Calculated properties

r2SCAN+rVV10 run on Cs₆CmS₄ [P6₃mc] finished: highest spin moment in any atom-centred sphere = 6.63 μ_B, mean spin splitting ⟨ΔEs⟩ of the filled bands (topmost 1 eV) = 0.000 eV, splitting between spin-up and spin-down bands averaged over the bottom 1 eV of empty states = 0.008 eV, energy change from the most favourable altermagnetic order to the most favourable competing order = 6.0 meV per magnetic atom
DFT-r2SCAN run on ordered ScHf₀.₅Zr₂Ti₀.₅ [P4/mmm] finished: highest spin moment in any atom-centred sphere = 1.14 μ_B
r2SCAN+rVV10 run on Sc₂In₃PuTe₆ [C2/m] finished: highest spin moment in any atom-centred sphere = 5.04 μ_B
r2SCAN+U+rVV10 run on Rb₂VI₅Br [Fmm2] finished: highest spin moment in any atom-centred sphere = 1.66 μ_B
DFT-r2SCAN run on TiPd5Zn4 [P4/mmm] finished: highest spin moment in any atom-centred sphere = 0.62 μ_B
DFT-r2SCAN run on Mg₂CrPt₉ [P4/mmm] finished: highest spin moment in any atom-centred sphere = 3.05 μ_B
DFT-r2SCAN run on CePtAl₄Ge₂ [R-3m] finished: highest spin moment in any atom-centred sphere = 1.01 μ_B
r2SCAN+U run on Fe₂O(PO₄) [C2/c] finished: highest spin moment in any atom-centred sphere = 3.93 μ_B, mean spin splitting ⟨ΔEs⟩ of the filled bands (topmost 1 eV) = 0.192 eV, splitting between spin-up and spin-down bands averaged over the bottom 1 eV of empty states = 0.23 eV, energy change from the most favourable altermagnetic order to the most favourable competing order = 27 meV per magnetic atom; vs expt.: Fe2O(PO4) (Pnma): ordered moment = 4.22 μB (for Fe, the larger of two iron sites, at 12.1 K)